Calculated properties

* AlMo₄GeC₂ in No. 187, gallium at the germanium position, 1 in 4: r2SCAN-L density of states within about 0.4 eV of the Fermi level 0.595 states/eV per atom
* Zn₂CdS₃(100) in No. 44, 7.7 Å film: GGA-PBEsol computed smallest direct gap 2.117 eV
* SnGe₄C₂Si in No. 82: GGA-PBEsol volume 17.2 Å³ per atom
* Ca10Bi4O3 in I4/mmm, Cl substituting for O (6-fold site), 1 in 6: N12 (remark: doubtful: it includes the strain energy of another functional's geometry) substitution energy 3.81 eV
* CdI2-type silicon disulfide in No. 164, sheet, 2 layers: rMS-RPBEl electron effective mass 0.27 electron masses
* Sn₃Al₂Zn₃N₈ in No. 81, scandium at the aluminum position (site 2 of 2), 1 in 4: r²SCAN lattice constant a 4.686 Å, lattice constant c 9.419 Å, mean distance from the doped site to its 4 nearest neighbours 2.080 Å, change in volume per atom 2.046 %
* VCo9Al2 in P4/mmm, neutral Al-on-V antisite, 48-atom cell: GGA-PBEsol (remark: doubtful: the cells may be in different spin or electronic states, so their differences needn't come from the stated change) spin polarisation near the Fermi level -49.61 %
* L12 Ir₃Ta in No. 221, gold at the iridium position, 1 in 24: optB88-vdW density of states within about 0.4 eV of the Fermi level 0.389 states/eV per atom
* AlPdMg₂(0001) in No. 194, 8.6 Å film: BLYP density of states within about 0.2 eV of the Fermi level 0.325 states/eV per atom
* Zn₂Cd₃S₃Te₂ in No. 119, neutral vacant zinc site, 30-atom cell: r²SCAN computed widest gap near the Fermi level 1.065 eV, computed gap between filled and empty levels 0.000 eV
* tetragonal antiperovskite Cr₃NAs: PET-OMat-S (machine-learned potential) volume 11.3 Å³ per atom; vs observed: volume 11.59 Å³/atom (diffraction)
* GaInSb₂ in No. 160, lead at the indium position (site 2 of 2), 1 in 8: GGA-PBEsol substitution energy 0.93 eV
* α-VSr₂O₄, chromium at the vanadium position, 1 in 5: r²SCAN lattice constant a 3.806 Å, lattice constant c 12.63 Å, mean distance from the doped site to its 6 nearest neighbours 1.970 Å, change in volume per atom 0.052 %
* ScAg2Sb in P4/mmm, Nb substituting for Sc, 1 in 8: r2SCAN-L (remark: doubtful: it includes the strain energy of another functional's geometry) substitution energy 2.12 eV
* RhKSe₂(11-20) in No. 166, 9.6 Å film: HSE (remark: doubtful: it includes the strain energy of another functional's geometry) surface energy 0.67 J/m²
* ZrTeS₄, selenium at the sulfur position (next to 2 Te and 1 Zr) in a sheet, 1 in 48: HSE12s (remark: doubtful: the cells may differ in a second way, such as a distortion that only some of them made, so their differences needn't come from the stated change) electron affinity 4.66 eV
* PdTi₂Si₂ in No. 12, tin at the silicon position (next to 3 Pd, 1 Si and 5 Ti), 1 in 12: GGA-PBEsol density of states within about 0.4 eV of the Fermi level 0.630 states/eV per atom
* alpha-ZrBaP₂O₈, neutral vacant oxygen site (site 1 of 3), 36-atom cell: AM05 computed widest gap near the Fermi level 3.203 eV, computed gap between filled and empty levels 3.203 eV
* CuCoPtTi in No. 11: BLYP (remark: doubtful: it includes the strain energy of another functional's geometry) energy of mixing from TiPtCu2 and TiPtCo2 in the P21/m structure 28.84 meV/atom
* NbTiSi₄(001) in No. 12, 21.5 Å film: SCAN+rVV10 density of states within about 0.2 eV of the Fermi level 0.403 states/eV per atom
* Zn₂MnN₃(110) in No. 36, 9.4 Å film: WC (remark: not the ground state; doubtful: it includes the strain energy of another functional's geometry) surface energy 1.70 J/m²
* TiSiC₂ in No. 156: GGA-PBEsol elastic constant C13 136.6 GPa, elastic constant C33 188.5 GPa, elastic constant C44 71.16 GPa, Poisson's ratio (Hill average) 0.312, longitudinal speed of sound in a polycrystal 8.863 km/s, transverse speed of sound in a polycrystal 4.632 km/s
* B₄C₂SeS in No. 82: DD-r2SCANH median energy of the optical transitions 8.086 eV
* Rh₃W(100) in No. 59, 6.5 Å film: HSE computed band gap 0.00 eV